{"compound": "rhombohedral Cr4SbSe8", "space_group": "R-3m", "system": "substitutional chlorine impurity at the selenium site (Cl_Se) (3-fold site), 1/16 substitution", "method": "PBEsol", "DOS within ~0.4 eV of E_F [states/eV per atom]": 0.348, "spin polarization P close to the Fermi level [%]": 90.75, "total spin moment per cell [μ_B]": 23.03, "largest on-site spin moment [μ_B]": 3.078}
{"compound": "Sr2Pt2Sn", "space_group": "P-1", "system": "Zr substituting for Sr, 1 in 12", "method": "HSE12", "DOS within ~0.4 eV of E_F [states/eV per atom]": 0.407}
{"compound": "AgZnPO4", "space_group": "I-4", "system": "Sn substituting for P, 1 in 5", "method": "r²SCAN", "total spin moment per cell [μ_B]": 1, "largest on-site spin moment [μ_B]": 0.127}
{"compound": "tetragonal Y2Rh4AlGe3", "space_group": "P-4m2", "system": "substitutional gold impurity at the rhodium site (Au_Rh) (site 1 of 3), 25% Au doping", "method": "HSE06", "DOS within ~0.4 eV of E_F [states/eV per atom]": 0.480}
{"compound": "tetragonal gadolinium oxytelluride (Gd2O2Te)", "space_group": "I4/mmm", "method": "MACE-MPA-0 (machine-learned potential)", "volume [Å³ per atom]": 20.0, "observed": "volume = 19.67 Å³/atom (diffraction)"}
{"compound": "tetragonal In6AsSb5", "space_group": "P4mm", "system": "neutral arsenic-on-antimony antisite (As_Sb) (site 2 of 5), 24-atom supercell", "method": "PBEsol", "DOS within ~0.4 eV of E_F [states/eV per atom]": 0.424}
{"compound": "trigonal Nb6SnS8", "space_group": "P-3", "method": "GFN1-xTB (tight binding)", "DOS within ~0.4 eV of E_F [states/eV per atom]": 0.826}
{"compound": "SrScAgTe3", "space_group": "P21/m", "system": "(010) surface, 8.5 Å film", "method": "HISS+SOC", "VBM depth below vacuum [eV]": 5.50}
{"compound": "rhombohedral TaNi3", "space_group": "R-3m", "system": "(0001) surface, t_film = 19.2 Å", "method": "HSE06", "DOS within ~0.2 eV of E_F [states/eV per atom]": 0.258}
{"compound": "SrScIn", "system": "(100) film, about 7 Å thick (on the ordered crystal's own axes), with Al for the outermost In", "method": "HSE06", "calculated band-gap energy [eV]": 0.00}
{"compound": "hexagonal LaAg2Sn", "space_group": "P63/mmc", "system": "(10-10) surface, t_film = 12.4 Å", "method": "HSE06", "remark": "doubtful: it includes the strain energy of another functional's geometry", "surface formation energy [J m-2]": 0.97}
{"compound": "RhPt2Ga2", "space_group": "P-3m1", "system": "(0001) surface, 10.4 Å film", "method": "HSE12", "calculated band-gap energy [eV]": 0.00}
{"compound": "tetragonal AgAl", "space_group": "P4/nmm", "system": "(1 0 0) surface, t_film = 7.1 Å", "method": "r²SCAN", "surface formation energy [J m-2]": 1.05}
{"compound": "ZrTaCoSi2", "space_group": "I-4m2", "method": "HSE12s", "DOS within ~0.2 eV of E_F [states/eV per atom]": 0.354, "spin polarization P close to the Fermi level [%]": 16.07, "largest on-site spin moment [μ_B]": 2.048}
{"compound": "trigonal Na2ReI6", "space_group": "P-31m", "method": "r2SCAN+rVV10", "remark": "not the ground state; doubtful", "reciprocal of the direction-averaged inverse hole effective mass [m0]": 1.363}
{"compound": "tetragonal Mn2Pt9Pd", "space_group": "P4/mmm", "system": "neutral vacant platinum site (Va_Pt) (site 1 of 4), 48-atom supercell", "method": "r²SCAN", "DOS within ~0.4 eV of E_F [states/eV per atom]": 0.907, "spin polarization P close to the Fermi level [%]": 7.82, "largest on-site spin moment [μ_B]": 4.183}
{"compound": "Y3Cu7Zn2", "space_group": "C2/m", "system": "neutral Y vacancy (16-fold site), 36-atom cell", "method": "HSE06", "DOS within ~0.4 eV of E_F [states/eV per atom]": 0.454}
{"compound": "Ge5Si2C9", "space_group": "P1", "system": "Sn substituting for Ge (site 2 of 5), 1 in 15", "method": "r²SCAN", "DOS within ~0.4 eV of E_F [states/eV per atom]": 0.146}
{"compound": "orthorhombic MgCd2SSe2", "space_group": "Immm", "system": "(0 1 0) surface, t_film = 11.0 Å", "method": "BLYP", "calculated minimum direct energy gap [eV]": 0.936}
{"compound": "cubic TaCo2", "space_group": "Fd-3m", "system": "substitutional molybdenum impurity at the tantalum site (Mo_Ta), 1/8 substitution", "method": "r²SCAN", "DOS within ~0.4 eV of E_F [states/eV per atom]": 0.993, "spin polarization P close to the Fermi level [%]": -3.36, "total spin moment per cell [μ_B]": 25.91, "largest on-site spin moment [μ_B]": 1.570}
{"compound": "trigonal Ga8N5P3", "space_group": "P3m1", "system": "substitutional arsenic impurity at the nitrogen site (As_N) (site 1 of 5), 1/15 substitution", "method": "LDA", "remark": "doubtful: it includes the strain energy of another functional's geometry", "substitution energy E_sub [eV]": 0.96}
{"compound": "Ag2CO3", "space_group": "P21/m", "system": "Ge substituting for C, 1 in 6", "method": "r²SCAN", "lattice constant a [angstrom]": 3.188, "lattice constant b [angstrom]": 9.890, "unit cell dimension c [angstrom]": 4.901, "mean distance between the dopant and its 3 nearest neighbours [angstrom]": 1.727, "volumetric strain based on volume per atom [%]": 2.809}
{"compound": "tetragonal SrCo2GeP", "space_group": "I4mm", "system": "substitutional lead impurity at the germanium site (Pb_Ge), 1/5 substitution", "method": "PET-OMat-S (machine-learned potential)", "substitution energy E_sub [eV]": 1.41}
{"compound": "monoclinic FeCo4PdPt5Cu", "space_group": "Pm", "method": "HSE06", "remark": "doubtful: the cell isn't fully relaxed", "formation energy [eV per atom]": -0.47}